Formula & Symmetry & Case & Method & Remark & Result & experiment \\
\hline
In$_{2}$GeI$_{8}$ & C2/m & - & HSE06 & - & computed least direct gap 2.52 eV; computed band gap with spin-orbit coupling 2.22 eV & - \\
Rb$_{2}$PtC$_{2}$ & P-3m1 & - & r2SCAN, averaged at 300 K, over all directions & - & mean hole mass 0.48 mₑ & - \\
UV2Al20 & Fd-3m & - & r²SCAN & - & density 3.94 g/cm³; energy above competing phases -47 meV/atom; cohesive energy 3.98 eV/atom; states at Fermi level 0.39 per eV per atom & - \\
Dy$_{2}$S$_{3}$ & Pnma & - & the study of doping limits (r2SCAN, against HSE06's band edges) & - & n-type doping limit below the conduction-band bottom -1.49 eV; p-type doping limit above the valence-band top 0.10 eV; higher doping limit 0.10 eV & - \\
PdCrO2 & R-3m & - & r²SCAN & - & formation energy -1.69 eV per atom & - \\
CaRhIn & Pnma & - & r2SCAN+rVV10 & - & formation energy -0.60 eV per atom & - \\
Hf$_{2}$Nb$_{2}$C$_{3}$ & R-3m & - & r²SCAN & - & bulk modulus 238 GPa & - \\
CdIn$_{4}$As$_{4}$Se & Cm & - & r²SCAN & - & formation energy -0.45 eV per atom & - \\
Ca$_{16}$N$_{8}$SF$_{7}$ & P-1 & - & HSE06 & the magnetic order is undecided & largest atomic moment 0.40 μB; magnetisation 0.02 T; lead of parallel spins over the best other order 0.0 meV per magnetic atom & - \\
CaLaGa$_{3}$OS$_{6}$ & P2$_{1}$ & - & HSE06 & - & computed band gap 3.81 eV & - \\
LiBaYO$_{3}$ & Cmcm & - & r2SCAN+rVV10 & - & bulk modulus 103 GPa & - \\
Cs3MnCl5 & I4/mcm & - & r2SCAN+U+rVV10 & - & formation energy -2.10 eV per atom & - \\
H-type La2Si2O7 & P-1 & - & r²SCAN & - & electronic permittivity by r2SCAN 3.46 & - \\
BaSm$_{2}$Mo$_{4}$O$_{16}$ & C2/c & - & r²SCAN & 4f moments left out & magnetic moment 0.00 μB per atom & - \\
B2 NiGa & - & (111) surface plane, NSP calculation & GGA-PBEsol & - & work function 4.63 eV & - \\
CsNa3Li12Ge4O16 & I4/m & - & r²SCAN & - & electronic permittivity by r2SCAN 2.79 & - \\
layered perovskite K$_{2}$La$_{2}$Ti$_{3}$O$_{10}$ & - & - & r²SCAN & - & bulk modulus 116 GPa & - \\
Ga$_{2}$SeS & P-3m1 & - & r2SCAN+rVV10 & - & magnetic moment 0.00 μB per atom & - \\
GdCl$_{2}$ & P6$_{3}$/mmc & - & HSE06 & - & computed least direct gap 1.72 eV & - \\
2H-WTe$_{2}$ & - & start: r²SCAN & GW (G0W0@r2SCAN) & - & computed band gap 1.26 eV & WTe2 (1T', 6-layer polytype): band gap 0.06 eV (quantum spin Hall monolayer on bilayer graphene/6H-SiC, scanning tunneling spectroscopy) \\
vasilite (Pd$_{16}$S$_{7}$) & - & (111) surface plane & RPBE & - & adsorption energy of O by RPBE 1.48 eV; adsorption energy of C by RPBE 3.12 eV; adsorption energy of C less that of O by RPBE 1.637 eV & - \\
Li$_{2}$FeI$_{4}$ & P-42m & - & r2SCAN+rVV10 & - & shear modulus 6 GPa; Young's modulus 16 GPa & - \\
VW$_{2}$B$_{4}$ & Immm & - & r²SCAN & - & bulk modulus 327 GPa & - \\
inverse perovskite Ba$_{3}$PbO & - & - & r2SCAN+rVV10 & - & volume 32.4 Å³ per atom & volume 32.54 Å³/atom (diffraction) \\
Pb11MgSn4Te16 & Cm & - & HSEsol & - & density 7.72 g/cm³; energy above competing phases 12 meV/atom & - \\
ThGeO$_{4}$ & I4$_{1}$/a & - & r2SCAN+rVV10 & - & magnetic moment 0.00 μB per atom & - \\
U$_{2}$Re & C2/m & - & r²SCAN & - & formation energy -0.04 eV per atom & - \\
V$_{2}$Ru$_{3}$Ge$_{2}$ & R3m & (11-20) surface plane & r²SCAN & - & surface energy 2.27 J/m² & - \\
NiPt$_{5}$ & Cmmm & (010) surface plane & r²SCAN & - & surface energy 1.91 J/m² & - \\
Ag$_{2}$BeSiTe$_{4}$ & I-4 & - & HSE06+D3 & - & volume 26.5 Å³ per atom & - \\
Rh$_{2}$ZnGe & Fm-3m & - & r²SCAN & - & shear modulus 67 GPa; Young's modulus 181 GPa & - \\
PrGeBi & Cmcm & (131) surface plane & r2SCAN+rVV10 & - & surface energy 0.88 J/m² & - \\